Computed values

Formula; Space group; System; Method; Result; observed
BeCO₃; R-3c, rhombohedral; -; r²SCAN; "shear modulus 69 GPa; Young's modulus 182 GPa"; -
AuSiAs; R3m, rhombohedral; -; r²SCAN; "density 7.33 g/cm³; energy above competing phases 74 meV/atom; cohesive energy 3.76 eV/atom"; -
MgCu₆Ga₆; Immm, orthorhombic; -; r²SCAN; formation energy -0.13 eV per atom; -
KAu₃SnSi₂Te₆; R3, rhombohedral; (2-1-13) surface plane; r2SCAN+rVV10; surface energy 0.36 J/m²; -
PaTa₂B₃O₁₂; Fddd, orthorhombic; (031) surface plane; r²SCAN; surface energy 0.72 J/m²; -
CsAlSb₄; Pnma, orthorhombic; -; r2SCAN+rVV10; bulk modulus 26 GPa; -
Fe₂Ga₃N₅; Cmc2₁, orthorhombic; -; r²SCAN; formation energy -0.39 eV per atom; -
CdTe₂; Pa-3, cubic; -; r²SCAN; "density 6.48 g/cm³; energy above competing phases 66 meV/atom; cohesive energy 2.18 eV/atom"; -
LiNiO₂; C2/m, monoclinic; -; HSE06; formation energy -1.52 eV per atom; LiNiO2 (R-3m): formation enthalpy = -593.2 kJ/mol (powder, 298 K, high-temperature oxide melt drop solution calorimetry)
Tl₂ZnSiTe₄; I-42m, tetragonal; temperature: 600, bands: hse06, carriers: electrons, doping: 19; phonons at Γ and the response to a field (r2SCAN+rVV10); "static permittivity, as AMSET was given it 27.9; polar phonon's effective energy 9 meV"; -
TiWO₅; P-1, triclinic; -; HSE06, of the electrons alone, at long wavelengths; "birefringence 0.199; refractive index 2.310"; -
Hg₂BeTe₃; Cc, monoclinic; temperature: 300; r2SCAN+rVV10; "lattice thermal conductivity in its best direction at 300 K by the Boltzmann equation in r2SCAN 0.80 W/(m K); mean lattice thermal conductivity with one isotope of each element at 300 K by the Boltzmann equation in r2SCAN 0.67 W/(m K); share of the heat-carrying phonons' scattering that is by four-phonon collisions at 300 K by the Boltzmann equation in r2SCAN 27.5 %; free path beyond which half of the heat is carried at 300 K by the Boltzmann equation in r2SCAN 51.6 nm; lattice thermal conductivity along a at 300 K by the Boltzmann equation in r2SCAN 0.68 W/(m K); lattice thermal conductivity along b at 300 K by the Boltzmann equation in r2SCAN 0.56 W/(m K)"; -
TlGaSiO₄; Pna2₁, orthorhombic; temperature: 300; Boltzmann equation in PET-MAD, on a structure that the potential relaxed and DFT didn't; "mean lattice thermal conductivity at 300 K by the Boltzmann equation in a learned potential 0.81 W/(m K); lattice thermal conductivity in its best direction at 300 K by the Boltzmann equation in a learned potential 0.88 W/(m K); lattice thermal conductivity in its worst direction at 300 K by the Boltzmann equation in a learned potential 0.74 W/(m K); ratio of the best direction's lattice thermal conductivity to the worst's at 300 K by the Boltzmann equation in a learned potential 1.20; mean lattice thermal conductivity with one isotope of each element at 300 K by the Boltzmann equation in a learned potential 0.81 W/(m K); mean width of the phonons, as a share of their frequency, at 300 K by the Boltzmann equation in a learned potential 5.10 %"; -
AgMgGaSe₃; Cm, monoclinic; -; r2SCAN+rVV10; formation energy -0.80 eV per atom; -
CsAlTe₂; C2/c, monoclinic; -; r²SCAN; "shear modulus 9 GPa; Young's modulus 24 GPa"; -
Al₂Zr₅N₇; P3m1, trigonal; -; r²SCAN; volume 11.8 Å³ per atom; -